C6Cl2N2S4 (P21/c): calculated and measured properties

Volume. Calculations give 16.84 Å³/atom with r2SCAN+D3(BJ)-ATM, 17.89 Å³/atom with HSE06+D3, 16.46 Å³/atom with PET-MAD-S 1.6+D3(BJ) (machine-learned potential), 16.55 Å³/atom with PET-OMat-S+D3(BJ) (machine-learned potential), 16.64 Å³/atom with r2SCAN+D3(BJ), 16.76 Å³/atom with r2SCAN+D4 and 16.49 Å³/atom with rVV10. In the lab it is 16.90 Å³/atom (293 K, diffraction).